First-principles data

Formula  Space group  System  Theory  Volume per atom [A^3/atom]  experiment
GdSF  P4/nmm, tetragonal  -  HSE  16.8  volume 16.75 Å³/atom (diffraction)
PbCl4  C2/c  at 1.5 GPa  rVV10  26.7  PbCl4 (C2/c) at ambient pressure: volume 30.40 Å³/atom (150 K, diffraction)
BiPtEr  F-43m, cubic  (001) biaxial strain, ε = -1%  r²SCAN  24.6  -
Ga4P2AsSb  P3m1  -  GGA-PBEsol  22.7  -